First-principles data

Task: estimate the r2SCAN with independent particles and HSE06's gap, at long wavelengths result for Cd4ZnS5 (cadmium zinc sulfide) (space group R3m) (gap: HSE06, wavelength: 589, thickness: 500).
Answer: long-wavelength refractive index (IPA) 2.29 and IPA birefringence Δn(0) in the static limit 0.018

Q: What does r2SCAN with independent particles and HSE06's gap, at long wavelengths give for HfSiO4 (space group I41/amd) (gap: HSE06, wavelength: 193, thickness: 500)?
A: The long-wavelength refractive index (IPA) is 1.86 and the IPA birefringence Δn(0) in the static limit is 0.053.

Q: What does r2SCAN with independent particles and HSE06's gap, at long wavelengths give for CdZnTe2 (cadmium zinc telluride) (space group I-42d) (gap: HSE06, wavelength: 589, thickness: 500)?
A: The long-wavelength refractive index (IPA) is 2.71 and the IPA birefringence Δn(0) in the static limit is 0.017.

Task: estimate the r2SCAN+rVV10 with independent particles and HSE06's gap, at long wavelengths result for Ca3GeO (space group Pnma) (gap: HSE06, wavelength: 589, thickness: 500).
Answer: long-wavelength refractive index (IPA) 3.51 and IPA birefringence Δn(0) in the static limit 0.019

Task: estimate the r2SCAN with independent particles and HSE06's gap, at long wavelengths result for Cu16Cd7ZnSi8S32 (space group Cm) (gap: HSE06, wavelength: 589, thickness: 500).
Answer: long-wavelength refractive index (IPA) 2.46 and IPA birefringence Δn(0) in the static limit 0.051

Q: What does r2SCAN with independent particles and HSE06's gap, at long wavelengths give for InGa2Te3 (indium gallium telluride) (space group C2/m) (gap: HSE06, wavelength: 589, thickness: 500)?
A: The long-wavelength refractive index (IPA) is 2.99 and the IPA birefringence Δn(0) in the static limit is 0.031.

Task: estimate the r2SCAN with independent particles and HSE06's gap, at long wavelengths result for Sr24Hf6O35Te (space group P1) (gap: HSE06, wavelength: 589, thickness: 500).
Answer: long-wavelength refractive index (IPA) 1.93 and IPA birefringence Δn(0) in the static limit 0.042

Task: estimate the r2SCAN with independent particles and G0W0's gap, at long wavelengths result for β-TaON (space group P21/c) (gap: G0W0, wavelength: 589, thickness: 500).
Answer: long-wavelength refractive index (IPA) 2.70 and IPA birefringence Δn(0) in the static limit 0.199

Q: What does r2SCAN+rVV10 with independent particles and HSE06's gap, at long wavelengths give for BiCrSb14Te24 (space group Cm) (gap: HSE06, wavelength: 589, thickness: 500)?
A: The long-wavelength refractive index (IPA) is 5.77 and the IPA birefringence Δn(0) in the static limit is 0.508.

Task: estimate the r2SCAN with independent particles and HSE06's gap, at long wavelengths result for Rb4ZrTe4 (space group P42/nmc) (gap: HSE06, wavelength: 589, thickness: 500).
Answer: long-wavelength refractive index (IPA) 2.08 and IPA birefringence Δn(0) in the static limit 0.024

Q: What does r2SCAN with independent particles and HSE06's gap, at long wavelengths give for cubic magnesium hexafluorozirconate (gap: HSE06, wavelength: 589, thickness: 500)?
A: The long-wavelength refractive index (IPA) is 1.40 and the IPA birefringence Δn(0) in the static limit is 0.000.

Q: What does r2SCAN with independent particles and HSE06's gap, at long wavelengths give for La3Al5O12 (space group Ia-3d) (gap: HSE06, wavelength: 589, thickness: 500)?
A: The long-wavelength refractive index (IPA) is 1.84 and the IPA birefringence Δn(0) in the static limit is 0.000.

Q: What does r2SCAN with independent particles and HSE06's gap, at long wavelengths give for Ga2MoO6 (gallium molybdenum oxide) (space group P4_2/mnm) (gap: HSE06, wavelength: 589, thickness: 500)?
A: The long-wavelength refractive index (IPA) is 2.40 and the IPA birefringence Δn(0) in the static limit is 0.148.

In the lab, CsMnF3 (P63/mmc) shows a refractive index of 1.527 (powder, at 589 nm, in the basal plane, grain immersion).
Task: estimate the r2SCAN+U with independent particles and HSE06's gap, at long wavelengths result for 6H-cesium manganese fluoride (gap: HSE06, wavelength: 589, thickness: 500).
Answer: long-wavelength refractive index (IPA) 1.56 and IPA birefringence Δn(0) in the static limit 0.002

When Y3Sc2Ga3O12 (Ia-3d) is measured, the refractive index is 1.93 (garnet, at 1060 nm).
Q: What does r2SCAN with independent particles and HSE06's gap, at long wavelengths give for YSGG garnet (gap: HSE06, wavelength: 589, thickness: 500)?
A: The long-wavelength refractive index (IPA) is 1.90 and the IPA birefringence Δn(0) in the static limit is 0.000.

Q: What does r2SCAN+U with independent particles and HSE06's gap, at long wavelengths give for LaNiB3O7 (space group Cmme) (gap: HSE06, wavelength: 589, thickness: 500)?
A: The long-wavelength refractive index (IPA) is 1.85 and the IPA birefringence Δn(0) in the static limit is 0.025.

Task: estimate the r2SCAN+U with independent particles and r2SCAN+U's gap, at long wavelengths result for Li12Fe4SbO3(HPO4)3(PO4)4(OH) (space group P1) (gap: own, wavelength: 589, thickness: 500).
Answer: long-wavelength refractive index (IPA) 1.72 and IPA birefringence Δn(0) in the static limit 0.067

Q: What does r2SCAN with independent particles and HSE06's gap, at long wavelengths give for Hg3In2Se6 (space group C2) (gap: HSE06, wavelength: 589, thickness: 500)?
A: The long-wavelength refractive index (IPA) is 2.85 and the IPA birefringence Δn(0) in the static limit is 0.078.

Task: estimate the r2SCAN with independent particles and HSE06's gap, at long wavelengths result for ThTaN3 (space group Pnma) (gap: HSE06, wavelength: 589, thickness: 500).
Answer: long-wavelength refractive index (IPA) 3.21 and IPA birefringence Δn(0) in the static limit 0.027

Q: What does r2SCAN with independent particles and HSE06's gap, at long wavelengths give for GaAlS3 (gallium aluminum sulfide) (space group Cc) (gap: HSE06, wavelength: 589, thickness: 500)?
A: The long-wavelength refractive index (IPA) is 2.23 and the IPA birefringence Δn(0) in the static limit is 0.026.

Q: What does r2SCAN with independent particles and HSE06's gap, at long wavelengths give for BaMgPF (space group P4/nmm) (gap: HSE06, wavelength: 415, thickness: 500)?
A: The long-wavelength refractive index (IPA) is 2.32 and the IPA birefringence Δn(0) in the static limit is 0.069.

Q: What does r2SCAN+U with independent particles and HSE06's gap, at long wavelengths give for double perovskite barium manganese tungstate (gap: HSE06, wavelength: 589, thickness: 500)?
A: The long-wavelength refractive index (IPA) is 2.13 and the IPA birefringence Δn(0) in the static limit is 0.000.

Q: What does r2SCAN with independent particles and HSE06's gap, at long wavelengths give for lead pyrophosphate (space group P-1) (gap: HSE06, wavelength: 589, thickness: 500)?
A: The long-wavelength refractive index (IPA) is 1.86 and the IPA birefringence Δn(0) in the static limit is 0.021.

Q: What does r2SCAN with independent particles and HSE06's gap, at long wavelengths give for calcium ferrite-type strontium indate (gap: HSE06, wavelength: 589, thickness: 500)?
A: The long-wavelength refractive index (IPA) is 1.98 and the IPA birefringence Δn(0) in the static limit is 0.033.

Q: What does r2SCAN with independent particles and HSE06's gap, at long wavelengths give for KInO2 (potassium indium oxide) (space group R-3m) (gap: HSE06, wavelength: 589, thickness: 500)?
A: The long-wavelength refractive index (IPA) is 1.86 and the IPA birefringence Δn(0) in the static limit is 0.074.

Q: What does r2SCAN+rVV10 with independent particles and G0W0's gap, at long wavelengths give for Re3Se4Br (space group P2_1/c) (gap: G0W0, wavelength: 589, thickness: 500)?
A: The long-wavelength refractive index (IPA) is 3.02 and the IPA birefringence Δn(0) in the static limit is 0.178.

Task: estimate the r2SCAN with independent particles and HSE06's gap, at long wavelengths result for BaZn2P2 (space group Pnma) (gap: HSE06, wavelength: 589, thickness: 500).
Answer: long-wavelength refractive index (IPA) 3.24 and IPA birefringence Δn(0) in the static limit 0.124

Q: What does r2SCAN with independent particles and HSE06's gap, at long wavelengths give for barium hydride iodide (space group P4/nmm) (gap: HSE06, wavelength: 589, thickness: 500)?
A: The long-wavelength refractive index (IPA) is 2.03 and the IPA birefringence Δn(0) in the static limit is 0.006.

Q: What does r2SCAN with independent particles and HSE06's gap, at long wavelengths give for Ba3Mo2O9 (barium molybdenum oxide) (space group R-3c) (gap: HSE06, wavelength: 589, thickness: 500)?
A: The long-wavelength refractive index (IPA) is 2.09 and the IPA birefringence Δn(0) in the static limit is 0.118.

Task: estimate the r2SCAN with independent particles and HSE06's gap, at long wavelengths result for cubic antiperovskite Ca3SbN (gap: HSE06, wavelength: 589, thickness: 500).
Answer: long-wavelength refractive index (IPA) 2.85 and IPA birefringence Δn(0) in the static limit 0.000